Computed values

PBEsol predicts that Pd3Ag (space group Cmmm, orthorhombic) has a bulk resistivity at room temperature of 7.1 uOhm cm.
HSEsol predicts that NbV2S6 (space group R-3, rhombohedral) has a calculated band gap of 0.00 eV.
PET-MAD-S 1.6 (machine-learned potential) gives MgSi2O5 (space group Cmcm) a Voigt–Reuss–Hill shear modulus of 99.55 GPa, a Young's modulus E in the Hill approximation of 253.5 GPa, a Poisson's ratio (Hill) of 0.274, a longitudinal wave speed cL in a polycrystal of 9.535 km s⁻¹, a transverse acoustic velocity vT in polycrystalline form of 5.324 km s⁻¹ and a Debye temperature from elastic wave velocities of 833.7 K.
AM05 predicts that PdPtSi2 (space group Pmn21) (on the lattice of CoPtSi2) has a near-Fermi-level density of states (DOS, window half-width ≈ 0.2 eV) of 0.254 states/eV per atom.
HSEsol predicts that In4Al2NSb2As3 (space group Pm, monoclinic) has a mean atomic volume of 25.3 A^3/atom.
r2SCAN predicts that MgSc2SiN4 (space group I-42m) (on the lattice of MgGa2SiN4) has a calculated band gap of 2.66 eV.
PBEsol predicts that YScCTe (space group P63mc) has a near-Fermi-level density of states (DOS, window half-width ≈ 0.2 eV) of 0.273 states/eV per atom, a Voigt–Reuss–Hill shear modulus of 58.77 GPa, a Young's modulus E in the Hill approximation of 147.3 GPa, a second-order elastic constant C11 of 159.9 GPa, a second-order elastic constant C12 of 55.86 GPa and a second-order elastic constant C13 of 72.01 GPa.
PET-OMAD-S (machine-learned potential) predicts that In5Ga2Sb7 (space group R3m, rhombohedral) has a softest optical mode frequency at q = 0 (negative if unstable) of 21.19 cm-1, an orientation-averaged phonon thermal conductivity at 300 K of 7.703 W/(m·K), a phonon thermal conductivity perpendicular to the c-axis at 300 K of 8.055 W/(m·K), a c-axis lattice thermal conductivity at 300 K of 7.000 W/(m·K) and an isotropic average of the lattice thermal conductivity tensor at 300 K in the absence of isotopic disorder of 7.749 W/(m·K).
r2SCAN predicts that LiSc2TaO6 (space group R3) (+1.5% biaxial strain in the (0001) plane) has a total energy per atom referenced to zero strain of 5.178 meV atom⁻¹ and an avg. in-plane stress (+ = tension) of 4.715 GPa.
LDA gives NbCo4Al (space group F-43m, cubic) (+0.75% uniaxial strain along [001]) a near-Fermi-level density of states (DOS, window half-width ≈ 0.2 eV) of 1.172 states/eV per atom, a total energy per atom referenced to zero strain of 0.440 meV atom⁻¹ and a uniaxial stress (+ tensile, − compressive) of 1.662 GPa.
SCAN+rVV10 predicts that WPt2S6 (space group C2/m, monoclinic) has a mean atomic volume of 19.6 A^3/atom.
PBEsol predicts that Sc3Li2Zn (space group P4/mmm, tetragonal) has a mean atomic volume of 19.6 A^3/atom.
r2SCAN+D3(BJ) predicts that CuGaSiSe4 (space group I-4, tetragonal) has a direction-averaged hole mass mh (harmonic mean) of 0.463 m0.
HSE06 gives Gd3GaO (space group P-4m2, tetragonal) (on the lattice of Gd3AlO) a near-Fermi-level density of states (DOS, window half-width ≈ 0.4 eV) of 0.444 states/eV per atom and a maximum local spin moment of 7.117 μB.
HSE06 gives Zr6CuP2 (space group P-62m, hexagonal) a calculated band gap of 0.00 eV.
SevenNet-0 (machine-learned potential) predicts that BaPbBO3Br (space group P3, trigonal) (remark: doubtful: the cell and its end members may not have kept one structure) has a ΔE_mix vs. P321 Pb2BO3Br and P321 Ba2BO3Br of -39.25 meV atom⁻¹.
MN15 predicts that Ta2O5 (space group Pmmn, orthorhombic) (+3% uniaxial strain along [010], other dimensions held) has a calculated minimum vertical band gap of 5.889 eV. In experiments on unstrained Ta2O5 (Amm2), the band gap is 4.0 eV (powder, diffuse reflectance).
OFR2 predicts that AlVO4 (space group F-43m) has a mean atomic volume of 21.0 A^3/atom.
BLYP gives Au5Ge (space group C2/m, monoclinic) (remark: doubtful: it relaxed to a cell whose proportions differ from the given one's by over 8%) an E_form of 0.08 eV atom⁻¹.
r2SCAN+D3(BJ)-ATM predicts that SnO2 (space group Pnma) has a mean atomic volume of 11.5 A^3/atom. Experiment gives SnO2 (P42/mnm) a volume of 11.97 Å³/atom (diffraction).
MACE-MPA-0 (machine-learned potential) predicts that AgInGeO4 (space group I-4, tetragonal) has a mean atomic volume of 17.4 A^3/atom.
PBEsol gives La2Fe2AlSiC (space group Cm) an E_form of -0.48 eV atom⁻¹.
LDA gives CsKAgSb (space group Ama2) an electron effective mass of 0.61 m0.
PBEsol gives NaCaLuH6 (space group P-6, hexagonal) a Debye temperature from elastic wave velocities of 455.3 K.
HISS predicts that D019 Ti3In (space group P63/mmc) has a calculated band gap of 0.00 eV.
B1WC predicts that InAlBSb3 (space group Pmn21, orthorhombic) has a calculated band gap of 0.96 eV.
PBEsol gives NiCoSi2 (space group P21, monoclinic) an E_form of -0.64 eV atom⁻¹.
r2SCAN predicts that InGaZnO4 (space group R3m, rhombohedral) (-2% biaxial strain in the (0001) plane) has a mean atomic volume of 11.5 A^3/atom.
DD-r2SCANH predicts that RbLiSnCl6 (space group P312, trigonal) (+0.8% biaxial strain in the (0001) plane) has a calculated minimum vertical band gap of 6.763 eV.
rSCAN gives InGa2AsSb2 (space group P3m1, trigonal) (-4.5% biaxial strain in the (10-10) plane) a near-Fermi-level density of states (DOS, window half-width ≈ 0.2 eV) of 0.051 states/eV per atom.
optB86b-vdW predicts that AgNiP (space group P4/nmm) (on the lattice of MgNiP) has a near-Fermi-level density of states (DOS, window half-width ≈ 0.2 eV) of 0.706 states/eV per atom.
optB88-vdW predicts that TiPtS4 (space group P-3m1) (on the lattice of TiPtSe4) has a softest optical mode frequency at q = 0 (negative if unstable) of -106.2 cm-1.